Compound  Symmetry  Case  measured  Theory  Remark  Electron work function [eV]
Sn₂Si₂S₄TeSe₃  -  free-standing 2D crystal  -  DFT (PBE)  doubtful  5.17
HfCoNiSi₂  I-4m2  (100) surface, slab thickness = 5.6 Å  -  r2SCAN meta-GGA  doubtful  4.72
face-centered cubic Cu  -  (110) surface, slab thickness = 14.2 Å  work function 4.48 eV (fcc, single crystal, (110) face, photoemission)  DFT (PBEsol)  -  4.45
TiCu  -  thin (11-20)-oriented layer, approx. thickness 8 Å, Al instead of the outermost Ti  -  DFT (PBE)  -  4.34
InAlSTe2  -  sheet  -  DFT (PBE)  doubtful  5.49
MoSeTe  P2₁/m  free-standing 2D crystal, 1-layer slab  -  DFT-LDA  -  4.91
2H-TaS2  P63/mmc  sheet, 3 layers  TaS2 (P63/mmc): work function 5.6 eV  PBE+D3(BJ)  -  5.93
ZrTe₂  P-3m1  free-standing 2D crystal, 3L  -  DFT-LDA  -  5.14